Calculated properties

1. In$_2$NBr in R3m, No. 160: PET-OMAD-S+D3(BJ) (machine-learned potential) ΔE$_f$ -0.11 eV atom⁻¹
2. orthorhombic RbH2PO4 in Fdd2: GGA-PBE bulk elastic modulus 21 GPa
3. Ni$_8$CoFe$_2$Pd in P4/mmm, No. 123: MACE-MPA-0 (machine-learned potential) bulk elastic modulus 204 GPa
4. MgMnSeTe in Pmm2: MS2 volume 28.4 A^3/atom
5. Fe$_4$TiLaSi$_4$ in C2/m, No. 12, -1.5% [010] uniaxial strain: GGA-PBE first-shell Si bond distance (max.) 2.468 Å, average transverse strain 0.501 %
6. ordered MnS$_{0.5}$Se$_{0.5}$ in P3m1, No. 156: GGA-PBEsol net magnetization 2.46 μB per atom
7. MgZrBi2 in R-3m, +1% uniaxial strain along [0001]: GGA-PBE DOS near E$_F$ (about ±0.2 eV) 0.462 states/eV per atom, average v$_F$ 4.801 10⁵ m/s
8. Ni3SnPbS2 in R-3m: GGA-PBE DOS near E$_F$ (about ±0.2 eV) 0.523 states/eV per atom
9. rhodium aluminide in Pm-3m, No. 221, at the lattice parameters of NiAl: r2SCAN meta-GGA calculated E$_g$ 0.00 eV
10. Cu$_3$Co$_7$ in P3m1, No. 156: PET-OMat-S (machine-learned potential) single-crystal elastic constant C44 57.64 GPa
11. PtSe2, sheet: HSE06@PBE calculated E$_g$ 1.84 eV
12. Au$_2$LiNaTe$_2$ in P-3m1, No. 164: PET-OMat-S (machine-learned potential) min. optical phonon freq. at Γ (imag. as negative) -70.28 cm-1
13. Ni$_4$CoSi$_{10}$ in R-3m, No. 166, under 3 GPa pressure: GGA-PBEsol volume 12.6 A^3/atom
14. KBiHf2O6 in Amm2, +1.6% biaxial strain in the (001) plane: PET-OMAD-S (machine-learned potential) volume 14.2 A^3/atom
15. TePF in P-6m2, No. 187: PBE+U DOS near E$_F$ (about ±0.2 eV) 0.414 states/eV per atom
16. Sr2RuZrO6 in P4/mmm, at 8 GPa: GGA-PBE volume 12.9 A^3/atom
17. HgCd$_2$Se$_3$ in P3m1, No. 156: GGA-PBEsol bulk elastic modulus 52 GPa
18. Ti$_2$PbBaO$_6$ in Pmm2, No. 25, +1.6% equibiaxial strain in (010), other strain components zero: r2SCAN+rVV10 calculated E$_g$ 2.40 eV
19. cuprite cuprous oxide: GW (G0W0@PBE) calculated minimum direct band gap 0.787 eV; vs lab value: band gap 2.16 eV
20. VZrC$_2$ in R-3m, No. 166, -3.6% [11-20] uniaxial strain: DFT-LDA volume 10.3 A^3/atom
21. CuK$_5$Sb$_2$ in R-3m, No. 166, (0001) plane strained biaxially by +1.2%: vdW-DF-cx (remark: doubtful) m$_h$* (harmonic average over directions) 1.081 m_0
22. CuIn2SnO6 in P-6m2, at 10 GPa: GGA-PBEsol net magnetization 0.10 μB per atom
23. nitratine (sodium nitrate): GGA-PBEsol volume 12.5 A^3/atom; vs lab value: volume 12.50 Å³/atom (diffraction)
24. V$_2$ErLu$_4$B$_7$ in Cmmm, No. 65: GGA-PBE volume 15.4 A^3/atom
25. Mo3CrS4Se4 in P3m1: rVV10 (remark: doubtful) single-crystal elastic constant C44 13.09 GPa, Voigt-Reuss-Hill Poisson ratio ν$_{VRH}$ 0.248
26. TiHfPb$_2$O$_6$ in Pmm2, No. 25: r2SCAN meta-GGA (remark: doubtful) CBM effective mass 1.23 m_0
27. PbRbCsCl$_6$ in F-43m, No. 216: rSCAN (remark: doubtful) m$_h$* (harmonic average over directions) 1.535 m_0
28. magnesium orthosilicate in Fd-3m, No. 227, -1% [001] uniaxial strain: GGA-PBEsol ρ 3.564 g/cm³, nearest-neighbor distance averaged over all atoms 1.778 Å, distance from oxygen to the closest atom in its first coordination shell 1.671 Å, first-shell O bond distance (max.) 1.671 Å, average transverse strain 0.264 %; vs lab value: unstrained Mg2SiO4 (ringwoodite (γ, spinel), Fd-3m): density 3.55 g/cm³
29. RuTa$_2$N$_3$ in P-62m, No. 189: r2SCAN meta-GGA DOS near E$_F$ (about ±0.2 eV) 0.351 states/eV per atom
30. full-Heusler AlFe$_2$Nb in Fm-3m, No. 225, (001) plane strained biaxially by +0.75%: GGA-PBE (remark: without LO-TO splitting) maximum zone-center phonon frequency (no LO-TO splitting) 334 cm-1
31. beta-Fe$_2$PO$_5$: SCAN (remark: doubtful) DOS near E$_F$ (about ±0.4 eV) 0.137 states/eV per atom
32. MoTaN$_2$ in Imm2, No. 44: vdW-DF-cx ΔE$_f$ -0.99 eV atom⁻¹